formula; symmetry; case; expt.; functional; remark; result
Ge2CO6; C222; on the lattice of Si2CO6; -; PW91; doubtful; hole effective mass mh* harmonically averaged over directions 2.860 m₀
Pb2ZnSeTe2; P3m1, No. 156; under an applied pressure of 6 GPa; -; r2SCAN meta-GGA; -; "a-axis lattice constant 4.181 Å; unit-cell parameter c 10.47 Å; volumetric mass density 8.528 g/cm^3; average nearest-neighbor distance 2.912 Å; smallest first-neighbour distance of lead 2.964 Å; longest Pb bond length in the first coordination shell 3.172 Å"
rock-salt LiCl; Fm-3m; -; volume = 17.00 Å³/atom (diffraction); DFT (PBEsol); -; volume per atom 16 Å³ per atom
Mo3VS2Te6; Pmm2; -3% biaxial strain in the (010) plane; -; rev-vdW-DF2; -; "longest Te bond length in the first coordination shell 2.737 Å; strain component in the direction normal to (010) 2.514 %"
TaGe; R-3m, No. 166; -; -; MACE-MPA-0 (machine-learned potential); doubtful: it includes the strain energy of another functional's geometry; ΔEf 0.4 eV per atom
Li2InGa2As; P3m1; -; -; DFT (PBEsol); -; volume per atom 19 Å³ per atom
TiCu; Pm-3m; on the lattice of ScCu; -; DFT (PBE); -; magnetization M 0.5 Bohr magnetons per atom
TaSiC2; P3m1, No. 156; -; -; PET-OMat-S (machine-learned potential); -; "C44 29.14 GPa; isotropic Poisson ratio (VRH) 0.346; polycrystalline longitudinal sound velocity 6.021 km s⁻¹; polycrystalline transverse sound velocity 2.919 km s⁻¹; Debye temperature from elastic constants 421.9 K"
Ni6Si2Ge; P-6, No. 174; -; -; PET-OMat-S (machine-learned potential); -; ΔEf -0.5 eV per atom
AlB3N4; P3m1, No. 156; +2% biaxial strain parallel to (11-20); -; HSE06 hybrid DFT; -; calculated bandgap 4.7 eV
CuGaCr2Se6; R3; -0.5% uniaxial strain along [0001]; -; DFT (PBEsol); -; mean transverse strain ε_trans 0.085 %
SnSi2Ge3; Imm2, No. 44; -1% uniaxial deformation along [010]; -; DFT-LDA; -; "a-axis lattice constant 4.016 Å; cell length b 11.91 Å; unit-cell parameter c 5.706 Å; volumetric mass density 4.779 g/cm^3; average nearest-neighbor distance 2.406 Å; smallest first-neighbour distance of silicon 2.369 Å"
ordered Mg0.5Zn0.5O; P4/mmm, No. 123; +3% biaxial strain parallel to (001); -; r2SCAN meta-GGA; -; "E(ε) − E(0) 13.44 meV per atom; mean in-plane stress (negative in compression) 7.227 GPa"
ScTi6Mo; P-6m2, No. 187; -; -; r²SCAN+rVV10; -; calculated bandgap 0.0 eV
ordered HgTe0.5S0.5; R-3m, No. 166; -; -; DFT (PBE); -; D(EF) 0.549 states/eV per atom
Cu2O; Pn-3m; -; -; LDA+U; -; lowest zone-centre optic mode frequency (negative when imaginary) 46.65 cm^-1